- La₄InSnSi₄ (P4/m): r²SCAN cell volume per atom 25.6 Å3/atom
- LuGaO₃ (P6₃/mmc): r²SCAN cell volume per atom 12.0 Å3/atom
- IrPtCoAl₃ (P4mm), +1.6% uniaxial strain parallel to [100]: PET-OMat-S (machine-learned potential) cell volume per atom 13.4 Å3/atom
- Co₁₁Pd₃ (P3m1), biaxially strained by +2.4% in the (0001) plane: MACE-MPA-0 (machine-learned potential) cell volume per atom 12.4 Å3/atom
- Y₃In₂Al₃N₈ (Cm), biaxially strained by -2.4% in the (001) plane: GGA-PBEsol cell volume per atom 11.4 Å3/atom
- InTe (R3m): PET-MAD-S 1.6+D3(BJ) (machine-learned potential) cell volume per atom 35.2 Å3/atom; vs experimental value: InTe (Fm-3m): volume 29.22 Å³/atom (diffraction)
- AlB₄N₃As₂ (Cm): rev-vdW-DF2 cell volume per atom 13.2 Å3/atom
- Bi₂InGaO₆ (P3̄m1): SevenNet-l3i5 (machine-learned potential) cell volume per atom 15.2 Å3/atom
- hexagonal CrSi₂, +1.2% uniaxial strain parallel to [0001]: GGA-PBEsol cell volume per atom 11.7 Å3/atom; vs experimental value: unstrained CrSi2 (P6422): volume 12.02 Å³/atom (diffraction)
- Al3Ge (P63/mmc): r²SCAN cell volume per atom 16.6 Å3/atom
- Ge3Si (P3m1), -1.5% biaxial strain in the (0001) plane: GGA-PBEsol cell volume per atom 21.6 Å3/atom
- WMoS₄ (P3̄m1): PET-MAD-S 1.6+D3(BJ) (machine-learned potential) cell volume per atom 17.9 Å3/atom
- Fe₄Co₃Ni (Pmm2), biaxially strained by +2% in the (010) plane: GGA-PBEsol cell volume per atom 11.1 Å3/atom
- RuCrCN (P63mc), at 7.5 GPa: r2SCAN+rVV10 cell volume per atom 8.9 Å3/atom
- K₂SeBr₆ (Fm3̄m), biaxially strained by +0.5% in the (001) plane: PET-OMAD-S (machine-learned potential) cell volume per atom 30.9 Å3/atom; vs experimental value: unstrained K2SeBr6 (Fm-3m): volume 30.91 Å³/atom (diffraction)
- TiMoH (Amm2), biaxially strained by -2.4% in the (001) plane: GGA-PBEsol cell volume per atom 11.0 Å3/atom
- Pb₂AlNbO₆ (P4/mmm): GGA-PBEsol cell volume per atom 12.2 Å3/atom
- Ti₄CN₃ (Cmmm): PET-MAD-S 1.6 (machine-learned potential) cell volume per atom 9.7 Å3/atom
- Co₂AlSi₂ (P3̄m1): MACE-MPA-0 (machine-learned potential) cell volume per atom 12.4 Å3/atom
- Pb₃SnS₂Te₂ (P4/mmm): PET-OMat-S (machine-learned potential) cell volume per atom 31.1 Å3/atom
- Mg2F3Cl (R3m), at 2 GPa: MACE-MPA-0 (machine-learned potential) cell volume per atom 13.2 Å3/atom
- cubic RbPbBr3 (Pm-3m), at 4 GPa: GGA-PBE cell volume per atom 36.9 Å3/atom
- CdHgZn₃S₅ (R3m), biaxially strained by -1.5% in the (112̄0) plane: LDA cell volume per atom 20.6 Å3/atom
- HfV₃Si₄ (Pm): GGA-PBEsol cell volume per atom 14.0 Å3/atom
- VAsF (Cmmm): MACE-MPA-0 (machine-learned potential) (remark: not the ground state) cell volume per atom 17.6 Å3/atom
- Cs4Rb2Fe2O5 (C2/m): PBE+U cell volume per atom 25.6 Å3/atom
- La₂YAl₃O₉ (P4/mmm), biaxially strained by +1.5% in the (001) plane: r²SCAN cell volume per atom 10.8 Å3/atom
- LaHg2 (P6/mmm): GGA-PBEsol cell volume per atom 25.2 Å3/atom; vs experimental value: volume 25.83 Å³/atom (diffraction)
- InGa₃Te₄ (P3m1), biaxially strained by +3% in the (0001) plane: PBE+D3(BJ) cell volume per atom 32.5 Å3/atom
- InP: GGA-PBE cell volume per atom 26.6 Å3/atom; vs experimental value: volume 25.41 Å³/atom (diffraction)
- Hf₃Zr₂N₅ (C2/m), -1.6% uniaxial strain parallel to [001]: SevenNet-0 (machine-learned potential) cell volume per atom 11.9 Å3/atom
- TiTaCoAl₅ (P4/mmm): EAM (force field) cell volume per atom 16.0 Å3/atom